DFT results

Crystal, Space group, System, Method, Remark, Result, measured
orthorhombic LiCH3O3, Pna2_1, external pressure of 1 GPa, r2SCAN+D3(BJ), -, length of lattice vector a 9.835 angstrom; c lattice constant 4.747 angstrom; ρ_calc 1.646 g/cm³; mean nearest-neighbour (NN) spacing 1.195 angstrom; min. O–1NN distance 0.981 angstrom; longest O bond length in the first coordination shell 1.258 angstrom, "LiCH3O3 (Pna21): a = 9.974, b = 6.41, c = 4.833 Å (single crystal, 110 K, high-resolution single-crystal X-ray diffraction, on the paper's own axes)"
cubic Co9Zn7Sb2As6, Fm-3m, -, DFT (PBE), -, length of lattice vector a 11.35 angstrom, -
orthorhombic Re3B, Cmcm, external pressure of 15 GPa, DFT (r2SCAN), -, length of lattice vector a 2.865 angstrom; cell parameter along the b axis 9.249 angstrom; c lattice constant 7.199 angstrom; ρ_calc 19.83 g/cm³; mean nearest-neighbour (NN) spacing 2.206 angstrom; min. Re–1NN distance 2.192 angstrom, "Re3B (Cmcm): a = 2.89, b = 9.313, c = 7.258 Å (diffraction, on the paper's own axes); Re3B (orthorhombic, Cmcm) at ambient pressure: density 19.36 g/cm³ (theoretical density from lattice)"
tetragonal C5SnN8, I-4, external pressure of 6 GPa, DFT (PBEsol), -, length of lattice vector a 6.500 angstrom; c lattice constant 5.539 angstrom; ρ_calc 4.128 g/cm³; mean nearest-neighbour (NN) spacing 1.383 angstrom; min. Sn–1NN distance 2.027 angstrom; longest Sn bond length in the first coordination shell 2.027 angstrom, -
Zn5S3Te2, R3m, -, DFT (PBE), -, length of lattice vector a 4.061 angstrom; c lattice constant 49.89 angstrom; ρ_calc 4.742 g/cm³; mean nearest-neighbour (NN) spacing 2.414 angstrom, -
TaNb2P3, Cm, Cm order with 25% unlike pairs, DFT (PBEsol), -, length of lattice vector a 11.77 angstrom; cell parameter along the b axis 3.317 angstrom; c lattice constant 9.952 angstrom; ρ_calc 8.193 g/cm³; mean nearest-neighbour (NN) spacing 2.515 angstrom; lattice parameter β (conventional cell) 106.4 °, -
hexagonal CoPd, P-6m2, under uniaxial strain of +1.5% in the [0001] direction, DFT (PBEsol), -, length of lattice vector a 2.643 angstrom; c lattice constant 4.249 angstrom; ρ_calc 10.69 g/cm³; mean nearest-neighbour (NN) spacing 2.616 angstrom; min. Pd–1NN distance 2.616 angstrom; longest Pd bond length in the first coordination shell 2.643 angstrom, -
tetragonal Pb3Zr2O7, I4/mmm, -, DFT (r2SCAN), -, length of lattice vector a 4.156 angstrom; c lattice constant 21.05 angstrom; ρ_calc 8.369 g/cm³; mean nearest-neighbour (NN) spacing 2.197 angstrom; min. Zr–1NN distance 2.078 angstrom; longest Zr bond length in the first coordination shell 2.124 angstrom, -
tetragonal Yb2SO, P4/mmm, "(001) biaxial strain, ε = +1%", DFT (PBE), doubtful, length of lattice vector a 3.742 angstrom; mean nearest-neighbour (NN) spacing 2.630 angstrom; min. O–1NN distance 2.630 angstrom; longest O bond length in the first coordination shell 2.646 angstrom, -
LaScAl2O6, P4/mmm, at 5 GPa, DFT (PBE), -, length of lattice vector a 3.711 angstrom; c lattice constant 7.407 angstrom; ρ_calc 5.435 g/cm³; mean nearest-neighbour (NN) spacing 1.989 angstrom; min. O–1NN distance 1.792 angstrom; longest O bond length in the first coordination shell 1.912 angstrom, -
rhombohedral GdAg3Ga6Al, R-3c, -, PBE+U, -, length of lattice vector a 8.301 angstrom; c lattice constant 21.09 angstrom, -
tetragonal TiTaNb2N4, P4/mmm, -, DFT (PBEsol), -, length of lattice vector a 3.075 angstrom; c lattice constant 8.656 angstrom; ρ_calc 9.546 g/cm³; mean nearest-neighbour (NN) spacing 2.135 angstrom, -